Simulation summary

Compound	Symmetry	System	Functional	Remark	Mean electron mass [m_e]	measured
ZnAg2C2O6	P-3, No. 147	-	r²SCAN+rVV10	-	0.60	-
SiCl3	R-3, No. 148	-	HLE17	-	2.21	-
GaS	R-3m, No. 166	+1% equibiaxial strain in (10-10)	r²SCAN+rVV10	doubtful	0.54	-
zinc-blende CdSe	F-43m, No. 216	+1.6% equibiaxial strain in (110)	mBEEF	-	0.11	CdSe (F-43m): electron mass = 0.119 m_e (film, doped, 10.5 nm, 4.2 K, cyclotron resonance)
cotunnite HfO2	-	+3% equibiaxial strain in (001)	PBEsol	-	0.82	-
Ba2GaO3Br	P4/nmm, No. 129	under an applied pressure of 9 GPa	r2SCAN	-	0.41	-
Si2H4O2SSe	Pc, No. 7	under an applied pressure of 1 GPa	HSE06+D3	doubtful: the k-points may have missed a band edge, or a crossing of bands	0.97	-
PbHfSiO5	C2/c, No. 15	-	MS2	doubtful	1.37	-
Sr2AlNbO6	C2/m, No. 12	-	PBEsol	-	0.88	-
YBiO2Te	P21/m, No. 11	-	WC	-	0.83	-
Rb2NaBi	P63/mmc, No. 194	-	r²SCAN+D4	-	0.10	-
RuO4	C2/c, No. 15	-1% equibiaxial strain in (100)	r²SCAN+D3(BJ)	-	2.32	-
C2P2Te3	Pnma, No. 62	-	r2SCAN	-	0.39	-
delafossite AgAlO2	R-3m, No. 166	uniaxially strained by +1.5% along [11-20]	r2SCAN	-	0.52	-
8H-SiC	P63mc, No. 186	-	WC	-	0.37	SiC (phase not stated): electron mass = 0.6 m_e
Pb4S3Se	Pmm2	-	r²SCAN+rVV10	-	0.24	-